Simulation summary

Gd2CuTiO6 [P21/c, No. 14]; r²SCAN+U, with HSE06's ε∞; static dielectric constant 29.2
In2Ga2GeO5N2 [P63mc, No. 186]; r2SCAN; bulk modulus 199 GPa
AgCu2VSe4 [P-42m, No. 111], temperature: 600, bands: hse06, carriers: holes, doping: 19; AMSET without the carriers' screening of phonons (r²SCAN's bands fitted to HSE06's, with spin-orbit coupling); Seebeck coefficient with 10¹⁹ holes per cm³ at 600 K by AMSET 462 μV/K; peak power factor with holes at 600 K by AMSET 28.6 μW/(cm K²); peak power factor with holes at 600 K by AMSET along the best axis 35.4 μW/(cm K²); ratio of the best axis's peak power factor with holes at 600 K by AMSET to the worst axis's at that doping 1.4; peak figure of merit with holes at 600 K for an assumed lattice 0.98
Nb5P3 [I4/mcm, No. 140], spin-orbit: if heavy; anisotropic Eliashberg theory in r²SCAN; superconducting temperature by anisotropic Eliashberg theory in r2SCAN, with any correction for spin-orbit coupling 15.1 K
α-GeSe [Pnma, No. 62]; HSEsol; calculated band gap 1.16 eV; vs experiment: band gap 1.2 eV (optical)
Sr3MgSi2O8 [C2/c, No. 15], temperature: 300; HSE06; lattice thermal conductivity in its best direction at 300 K by the Boltzmann equation in HSE06 1.94 W/(m K); mean lattice thermal conductivity with one isotope of each element at 300 K by the Boltzmann equation in HSE06 1.74 W/(m K); share of the heat-carrying phonons' scattering that is by four-phonon collisions at 300 K by the Boltzmann equation in HSE06 18.2 %; free path beyond which half of the heat is carried at 300 K by the Boltzmann equation in HSE06 3.1 nm; lattice thermal conductivity along a at 300 K by the Boltzmann equation in HSE06 1.87 W/(m K); lattice thermal conductivity along b at 300 K by the Boltzmann equation in HSE06 1.63 W/(m K)
SrCr2VO6 [Cmc21]; r²SCAN+U; largest atomic moment 2.39 μB; magnetisation 0.00 T; lead of parallel spins over the best other order -24 meV per magnetic atom
Cd7In6Si4As16 [I-43m, No. 217]; r²SCAN+rVV10; volume 25.5 Å³ per atom
Li6Mg7Ni12Ta2O27 [P-3m1, No. 164], temperature: 300, mass of: Ta, mass: 58.7; Boltzmann equation in r²SCAN+U, with Ta's mass set to 58.7; mean width of the phonons, as a share of their frequency, at 300 K by the Boltzmann equation in r2SCAN+U, with one element's mass changed 1.44 %; share of the heat-carrying phonons' scattering that is by four-phonon collisions at 300 K by the Boltzmann equation in r2SCAN+U, with one element's mass changed 3.3 %; free path beyond which half of the heat is carried at 300 K by the Boltzmann equation in r2SCAN+U, with one element's mass changed 63.5 nm
Be2SiO4 [R-3, No. 148], temperature: 300; Boltzmann equation in PBEsol; mean lattice thermal conductivity at 300 K by the Boltzmann equation in PBEsol 56.22 W/(m K); lattice thermal conductivity in its worst direction at 300 K by the Boltzmann equation in PBEsol 46.42 W/(m K); ratio of the best direction's lattice thermal conductivity to the worst's at 300 K by the Boltzmann equation in PBEsol 1.63; mean width of the phonons, as a share of their frequency, at 300 K by the Boltzmann equation in PBEsol 0.30 %; share of the lattice thermal conductivity that is tunnelling between modes at 300 K by the Boltzmann equation in PBEsol 2.00 %
RbCu2PSe4 [P3121, No. 152]; r2SCAN; magnetic moment 0.00 μB per atom
Lu4SiAsSe2 [I-4m2, No. 119]; PBEsol; density 9.12 g/cm³; energy above competing phases -5 meV/atom; states at Fermi level 0.21 per eV per atom